{"compound": "HfSnO2Te2", "space_group": "Cmmm, no. 65", "system": "at 16 GPa", "method": "GGA-PBEsol", "unit-cell parameter a [Å]": 6.637, "b lattice parameter [Å]": 9.787, "c [Å]": 3.280, "calculated density [g cm⁻³]": 9.109, "average nearest-neighbor distance [Å]": 2.264, "mean bond length between the Te site and its 3 nearest neighbours [Å]": 2.720}
{"compound": "ordered W0.5Mo0.5O3", "space_group": "P21, no. 4", "system": "-3% biaxial strain in the (001) plane, other dimensions held", "method": "r2SCAN meta-GGA", "remark": "doubtful", "harmonic mean of the directional hole effective masses [m_e]": 1.646}
{"compound": "HfNbSiO6", "space_group": "Imm2, no. 44", "method": "GGA-PBE", "calculated bandgap [eV]": 0.0}
{"compound": "GeSnO3", "space_group": "Pm-3m, no. 221", "method": "GGA-PBE", "lowest ω_opt(Γ) (< 0 if imaginary) [cm⁻¹]": -240.2}
{"compound": "ScGaAl2O6", "space_group": "R3, no. 146", "method": "r2SCAN meta-GGA", "calculated bandgap [eV]": 5.2}
{"compound": "In2GaSeS3", "space_group": "P3m1, no. 156", "system": "at 1.5 GPa", "method": "PBE+D3(BJ)", "average DOS within approximately ±0.2 eV of the Fermi level [states/eV per atom]": 0.437}
{"compound": "MgCuPCl", "space_group": "Pmm2, no. 25", "system": "+0.75% uniaxial strain along [100]", "method": "GGA-PBEsol", "average DOS within approximately ±0.2 eV of the Fermi level [states/eV per atom]": 0.265, "⟨vF⟩ [10⁵ m/s]": 4.680}
{"compound": "SrZrNi4P4", "space_group": "C2/m, no. 12", "system": "-1.5% biaxial strain in the (100) plane", "method": "GGA-PBEsol", "distance from strontium to the furthest atom in its first coordination sphere [Å]": 3.057, "perpendicular strain ε⊥ along the (100) normal [%]": 1.291}
{"compound": "IrAgCuIn", "space_group": "Pmmm, no. 47", "method": "vdW-DF-cx", "remark": "without LO-TO splitting", "maximum zone-center phonon frequency (no LO-TO splitting) [cm⁻¹]": 215}
{"compound": "Sr2CdCr2O7", "space_group": "C2/c, no. 15", "method": "r2SCAN meta-GGA", "maximum atom-resolved spin moment [Bohr magnetons]": 1.870}
{"compound": "ordered Ga0.5Al0.5N", "space_group": "Pm, no. 6", "system": "-1.2% biaxial strain in the (010) plane", "method": "PET-MAD-S 1.6 (machine-learned potential)", "V/N [Å³ per atom]": 11}
{"compound": "Ti", "space_group": "Im-3m", "method": "GGA-PBE", "V/N [Å³ per atom]": 17, "expt.": "volume 17.68 Å³/atom (298 K, diffraction)"}
{"compound": "Y2MnFeO6", "space_group": "Fm-3m, no. 225", "system": "on the lattice of La2MnFeO6", "method": "GGA-PBE", "average DOS within approximately ±0.2 eV of the Fermi level [states/eV per atom]": 0.274, "spin polarization near EF [%]": -99.60, "maximum atom-resolved spin moment [Bohr magnetons]": 3.439}
{"compound": "Cs2AgCrCl6", "space_group": "P-3m1, no. 164", "system": "+2% uniaxial strain along [11-20]", "method": "HSE06 hybrid DFT", "maximum atom-resolved spin moment [Bohr magnetons]": 3.014}
{"compound": "In2Ga3AlN6", "space_group": "Pm, no. 6", "system": "-0.75% biaxial strain in the (001) plane", "method": "GFN1-xTB (tight binding)", "ΔE vs. the undeformed cell [meV/atom]": 0.862, "avg. in-plane stress (+ = tension) [GPa]": -1.310}
{"compound": "Al7As6Sb", "space_group": "R3m, no. 160", "method": "PET-OMAD-S (machine-learned potential)", "lowest ω_opt(Γ) (< 0 if imaginary) [cm⁻¹]": 35.31}
{"compound": "SiSn", "space_group": "R-3m", "system": "-1% biaxial strain in the (11-20) plane", "method": "GGA-PBEsol", "V/N [Å³ per atom]": 26}
{"compound": "bismuth(III) telluride", "space_group": "R-3m, no. 166", "method": "HSE06@PBE", "calculated bandgap [eV]": 0.5, "expt.": "band gap 0.15 eV (300 K)"}
{"compound": "ordered Zr0.5Hf0.5O2", "space_group": "P21, no. 4", "method": "HSE06 hybrid DFT", "calculated smallest valence-to-conduction band gap at the same k-point [eV]": 5.418}
{"compound": "2H-SiC", "space_group": "P63mc", "system": "-1.5% uniaxial strain along [0001]", "method": "HSE06@PBE", "calculated bandgap [eV]": 3.3, "expt.": "unstrained SiC (2H, P63mc): band gap 3.2 eV"}
{"compound": "ordered Sn0.25Ge0.375Si0.375", "space_group": "P3m1, no. 156", "method": "MACE-MPA-0 (machine-learned potential)", "bulk modulus B0 [GPa]": 62}
{"compound": "SnCSi2O8", "space_group": "C2, no. 5", "system": "+3% biaxial strain in the (010) plane, other dimensions held", "method": "CHGNet 0.3.0 (machine-learned potential)", "ΔE vs. the undeformed cell [meV/atom]": 4.450, "avg. in-plane stress (+ = tension) [GPa]": 1.802}
{"compound": "Zr3Cu4Ge2", "space_group": "P-62m, no. 189", "method": "SevenNet-0 (machine-learned potential)", "enthalpy of formation [eV/atom]": -0.5}
{"compound": "HfPt3Te8", "space_group": "C2/m, no. 12", "method": "PBE+D3(BJ)", "average DOS within approximately ±0.4 eV of the Fermi level [states/eV per atom]": 0.414, "Voigt–Reuss–Hill shear modulus [GPa]": 23.05, "Hill Young's modulus EH [GPa]": 60.52, "Hill-averaged Poisson ratio": 0.312}
{"compound": "ZrAgZnC2", "space_group": "I-4m2, no. 119", "system": "at 3 GPa", "method": "GGA-PBE", "remark": "without LO-TO splitting", "maximum zone-center phonon frequency (no LO-TO splitting) [cm⁻¹]": 636}
{"compound": "K2WCl6", "space_group": "Fm-3m", "method": "GGA-PBEsol", "calculated density [g cm⁻³]": 3.480, "average nearest-neighbor distance [Å]": 2.593, "unit-cell parameter a [Å]": 9.677, "mean bond length between the K site and its 12 nearest neighbours [Å]": 3.422, "expt.": "a = 9.88 Å (K2PtCl6 type)"}
{"compound": "LaZnSn", "space_group": "Ima2, no. 46", "system": "+1.6% uniaxial strain along [010], other dimensions held", "method": "GGA-PBEsol", "calculated bandgap [eV]": 0.0}
{"compound": "platinum ditelluride", "system": "atomically thin sheet", "method": "MACE-MPA-0 (machine-learned potential)", "lowest ω_opt(Γ) (< 0 if imaginary) [cm⁻¹]": 118.7}
{"compound": "PtCuSn2", "space_group": "P-3m1", "method": "PET-OMat-S (machine-learned potential)", "V/N [Å³ per atom]": 20}
{"compound": "ordered Sn0.375Ge0.0625Si0.5625", "space_group": "R3m, no. 160", "method": "GGA-PBE", "enthalpy of formation [eV/atom]": 0.2}
{"compound": "wurtzite lithium chloride", "system": "+1.5% shear strain between [0001] and [11-20]", "method": "PET-MAD-S 1.6 (machine-learned potential)", "remark": "without LO-TO splitting", "maximum zone-center phonon frequency (no LO-TO splitting) [cm⁻¹]": 371, "expt.": "LiCl (Fm-3m): highest zone-centre phonon 201 cm⁻¹ (film, far-infrared transmission)"}
{"compound": "IrRhCo2", "space_group": "Cm", "system": "-1% uniaxial strain along [010]", "method": "optB86b-vdW", "net magnetization [μ_B/atom]": 0.5}